Simulation summary

Q: What does DFT-HSE06 give for Li on the Zn site in chalcopyrite zinc tin antimonide (1/8 substitution)?
A: The theoretical largest gap near E_F is 0.549 eV and the theoretical gap between the highest occupied and lowest unoccupied levels is 0.000 eV.
Measurements on undoped ZnSnSb2 (I-42d) find a band gap of 0.4 eV.

Task: estimate the LC-ωPBE result for Bi substituting for Ge in Ag2CdGeS4 (Pmn21) (1 in 4).
Answer: theoretical largest gap near E_F 2.462 eV and theoretical gap between the highest occupied and lowest unoccupied levels 0.000 eV
As measured, undoped Ag2CdGeS4 (Pna21) has a band gap of 2.32 eV (UV/vis/NIR diffuse reflectance).

Q: What does DFT-HSE06 give for H on the O site (next to 2 La and 2 Sr) in La2O4Sr (Cmcm, #63) (1/16 substitution)?
A: The theoretical largest gap near E_F is 3.688 eV and the theoretical gap between the highest occupied and lowest unoccupied levels is 0.000 eV.

Q: What does DFT-HSE06 give for Sn on the Al site in ordered In0.5Al0.5S (Ima2, #46) (1/8 substitution)?
A: The theoretical largest gap near E_F is 0.997 eV and the theoretical gap between the highest occupied and lowest unoccupied levels is 0.000 eV.